[DFT (LDA)] Mo₃V₃Sb₂(101̄0) (R32), film thickness 10.1 Å (remark: doubtful: it includes the strain energy of another functional's geometry): surface energy = 2.49 J/m²
[DFT (PBEsol)] Ti4Pd4Zn (I4/mmm), neutral Pd vacancy, 27-atom cell, from the pure elements: formation energy = 2.48 eV
[DFT (PBEsol)] CdHgS2 (I-42d), neutral S vacancy, 32-atom cell, from the pure elements: formation energy = 1.85 eV
[DFT (r2SCAN)] In₅As₄Sb(100) (Imm2), film thickness 6.6 Å: electron affinity = 4.38 eV
[DFT (PBEsol)] α′-InAg₃, Ta substitutional on Ag (TaAg), 1 out of 24: density of states within about 0.4 eV of the Fermi level = 0.308 states/eV per atom
[LAK] Au₂YSi₂ (I4/mmm), As substitutional on Si (AsSi), 1 out of 10: density of states within about 0.4 eV of the Fermi level = 0.217 states/eV per atom
[DFT (r2SCAN)] Ni₉V₂Ge (P4/mmm), neutral Ge vacancy (Vac_Ge), 48-atom host supercell, chemical potentials taken from the elemental phases: formation energy = 1.71 eV
[DFT (PBEsol)] MoNi2, (001) film, about 11 Å thick, with Co for the outermost Ni: magnetic moment = 0.30 μB per atom
[SevenNet-l3i5 (machine-learned potential)] MnBaP (P4/nmm) (remark: doubtful: it relaxed to a cell whose proportions differ from the given one's by over 8%): lowest optical phonon at the zone centre (negative if imaginary) = 57.72 cm⁻¹
[DFT (r2SCAN)] Al₂Ga₂PSb₂As (Pmm2): mean distance from Sb to its 4 nearest neighbours = 2.619 Å
[hybrid DFT (HSE06)] Ag₂AsS₃ (Cm), Te substitutional on S (TeS) (next to 2 Ag and 2 As), 1 out of 15: density of states within about 0.4 eV of the Fermi level = 0.097 states/eV per atom
[r²SCAN+D3(BJ)] cadmium(II) iodide (CdI₂) (P3̄m1), 2D slab, 4 monolayers: electron affinity = 3.85 eV
[HSE12] CuNb₂C MAX phase: density of states within about 0.4 eV of the Fermi level = 0.466 states/eV per atom
[r²SCAN+D3(BJ)] H₂Cd₂O₃ (P3̄m1), 2D slab, 2 monolayers: electron affinity = 2.56 eV
[OFR2] C54 titanium disilicide (Fddd): density of states within about 0.2 eV of the Fermi level = 0.363 states/eV per atom
[vdW-DF-cx] TiO2-II (Pbcn) (remark: doubtful: it includes the strain energy of another functional's geometry): formation energy = -3.34 eV per atom; vs lab value: TiO2 (rutile, P42/mnm): formation enthalpy = -945 kJ/mol (298.15 K)
[LDA+U] nickel(II) orthosilicate (Ni₂SiO₄) (Fd3̄m): largest spin moment on one atom = 1.663 μB; vs lab value: Ni2SiO4 (Pnma): ordered moment = 2.03 μB (for Ni, 2 K, neutron powder diffraction)
[r²SCAN+rVV10] InClBr₂ (P1), 2D slab, 1 layer thick: electron affinity = 3.98 eV
[PET-MAD-S 1.6+D3(BJ) (machine-learned potential)] SnGeBi₄Te₈, Zr substitutional on Bi (ZrBi) (site 2 of 2) in a sheet, 1 out of 8: substitution energy = -1.92 eV
[G0W0+BSE] TeO2 (Pmc21): median energy of the optical transitions = 6.352 eV
[rev-vdW-DF2] MnNaRb₂H₆(112̄0) (P3̄m1), film thickness 5.9 Å (remark: doubtful: it includes the strain energy of another functional's geometry): surface energy = 0.30 J/m²
[HISS] Hf2V2C3 (C2/m), (001) surface, 5.0 Å film: density of states within about 0.2 eV of the Fermi level = 0.445 states/eV per atom
[hybrid DFT (HSE06)] HfSn₂F₈, 2D slab: electron affinity = 1.37 eV
[DFT (LDA)] CrNa₃Cl₆ (P3̄1c), S substitutional on Cl (SCl), 1 out of 24 (remark: doubtful): net spin moment of the cell = 11 μB, largest spin moment on one atom = 3.136 μB
[hybrid DFT (HSE06)] Ti3WAl2C2 (P3m1), neutral C vacancy (next to 6 Ti), 32-atom cell, from the pure elements (remark: doubtful: it includes the strain energy of another functional's geometry): formation energy = 3.30 eV
[hybrid DFT (HSE06)] PdCo₂Ti₂(100) (P4/mbm), film thickness 10.1 Å (remark: doubtful: it includes the strain energy of another functional's geometry): surface energy = 2.23 J/m²
[DFT (r2SCAN)] Cu2ZnGeTe4 (I-4), Nb substituting for Ge, 1 in 4: calculated gap between filled and empty levels = 0.000 eV
[hybrid DFT (HSE06)] BiLuO₄ (C2/c), S substitutional on O (SO) (3-fold site), 1 out of 16: lattice constant a = 7.592 Å, lattice constant b = 11.27 Å, lattice constant c = 5.295 Å, mean distance from the doped site to its 3 nearest neighbours = 2.543 Å, change in volume per atom = 5.235 %
[vdW-DF-cx] CdZn₁₁S₂Se₁₀ (P1), near configuration (remark: doubtful: it includes the strain energy of another functional's geometry): interaction energy of the pair (negative for attraction) = -0.009 eV
[DFT (PBEsol)] CrLiGe₂O₆ (C2/c): volume = 11.0 Å³ per atom; vs lab value: CrLiGe2O6 (P21/c): volume = 10.79 Å³/atom (295 K, diffraction)
[hybrid DFT (HSE06)] chalcopyrite ZGP (I4̄2d), Co substitutional on Zn (CoZn), 1 out of 8: calculated widest gap near the Fermi level = 1.545 eV, calculated gap between filled and empty levels = 1.545 eV, net spin moment of the cell = 3 μB, largest spin moment on one atom = 2.439 μB; vs lab value: undoped ZnGeP2 (I-42d): band gap = 2.0 eV (single crystal, absorption edge and electroreflectance)
[r²SCAN+D3(BJ)-ATM] Ga₅NPAs₃(010) (Imm2), film thickness 7.6 Å (remark: doubtful: it includes the strain energy of another functional's geometry): surface energy = 0.80 J/m²